Simulation summary

| Formula | Space group | Case | measured | Method | Remark | Result |
|---|---|---|---|---|---|---|
| monoclinic HfGeO4 | C2/c, No. 15 | neutral germanium-on-hafnium antisite (Ge(Hf)), relative to the pure elements, supercell of 24 atoms | - | DFT (r2SCAN) | doubtful | formation energy 8.81 eV |
| In2HfSiO7 | Cm | - | - | vdW-DF2 | - | energy of mixing from In2Hf2O7 and In2Si2O7 in the C2/m structure 0.132 meV/atom |
| C15 LuFe2 | Fd-3m | Ru substituting for Fe, 1 in 16 | - | DFT-PBE | - | substitution energy -0.53 eV |
| monoclinic KRbY2Cd2As4 | Cm, No. 8 | - | - | DFT-PBEsol | - | formation energy -0.70 eV/atom |
| A-type Sc2O3 (0001) surface | - | 22.2 Å slab | bulk Sc2O3 (Ia-3): band gap 5.7 eV | hybrid DFT (HSE06) | - | theoretical band gap 5.37 eV |
| Mg3Cd | P63/mmc | (0001) surface, 12.7 Å film | - | DFT-PBE | - | surface energy 0.56 J/m2 |
| orthorhombic InGaAlSb3 (100) surface | Imm2, No. 44 | 4.4 Å slab | - | PET-OMAD-S (machine-learned potential) | - | surface energy 0.45 J/m2 |
| HfZrC2 | R-3m | (10-10) surface, 3.8 Å film | - | DFT-PBEsol | - | surface energy 3.02 J/m2 |
| trigonal Mg4GeSnO8 | P3m1, No. 156 | silver at the magnesium position (Ag(Mg)) (site 2 of 2), 1 in every 8 substituted | - | hybrid DFT (HSE06) | - | theoretical widest gap near the Fermi level 1.661 eV; theoretical gap between filled and empty levels 0.000 eV; net spin moment of the cell 1 μB; largest spin moment on one atom 0.453 μB |
| SrCa3O4 | C2/m | (010) surface, 8.6 Å film | - | rigid-ion Morse (force field) | - | surface energy 1.32 J/m2 |
| face-centered cubic Mg | - | - | Mg (P63/mmc): volume 23.24 Å³/atom (diffraction) | EAM (force field) | - | volume 23.1 Å³/atom |
| orthorhombic Fe3NiB2 | Fmm2, No. 42 | - | - | DFT-PBEsol | - | net magnetic moment 1.01 μB/atom |
| hexagonal CoAg (11-20) surface | P-6m2, No. 187 | 7.9 Å slab | - | DFT (LDA) | - | density of states within about 0.2 eV of the Fermi level 1.057 states/eV per atom; spin polarisation near the Fermi level -65.28 %; largest spin moment on one atom 1.641 μB |
| rhombohedral BiSbTe3 | R3m, No. 160 | sheet, 2 ML | - | DFT (r2SCAN) | doubtful | ionization energy 4.83 eV |
| MoSi2 | - | (001) film, thickness ≈ 8 Å, Ge substituted for the outermost Si | - | DFT (LDA) | - | work function 4.65 eV |
| tetragonal Fe2P | P4/nmm, No. 129 | - | Fe2P (P-62m): ordered moment 0.92 μB (single crystal, for Fe, 77 K, polarized neutron diffraction at liquid-nitrogen temperature) | vdW-DF | - | density of states within about 0.4 eV of the Fermi level 0.927 states/eV per atom; spin polarisation near the Fermi level -56.79 %; largest spin moment on one atom 1.853 μB |
| rhombohedral BiInAsSb | R3m, No. 160 | neutral arsenic-on-bismuth antisite (As(Bi)), 28-atom host supercell | - | DFT-PBE | - | density of states within about 0.4 eV of the Fermi level 0.534 states/eV per atom |
| orthorhombic TaTiGe2Si2 | F222, No. 22 | - | - | PET-MAD-S 1.6 (machine-learned potential) | - | volume 15.0 Å³/atom |
| tetragonal AgInI2 | I4/mcm, No. 140 | - | - | DFT (LDA) | - | mean electron effective mass 0.35 m_e |
| half-Heusler LiZnN (110) surface | - | 8.7 Å slab | - | RPBE+D3 | doubtful: it includes the strain energy of another functional's geometry | surface energy 1.52 J/m2 |
| monoclinic HfZr4C2N3 | Cm, No. 8 | neutral zirconium interstitial (Zr(i)), 30-atom host supercell | - | DFT (LDA) | - | density of states within about 0.4 eV of the Fermi level 0.278 states/eV per atom |
| monoclinic ZnWO4 (001) surface | P2/c, No. 13 | 9.8 Å slab | - | DFT-PBEsol | - | electron affinity 4.95 eV |
| alpha-GeSe | Pnma | sheet, 1 layer | - | DFT (LDA) | doubtful | cleavage energy 0.41 J/m2 |
| CdZn3O4 | P3m1 | neutral O vacancy (site 1 of 4), 32-atom cell, from the pure elements | - | PBE+D3(BJ) | doubtful: it includes the strain energy of another functional's geometry | formation energy 3.45 eV |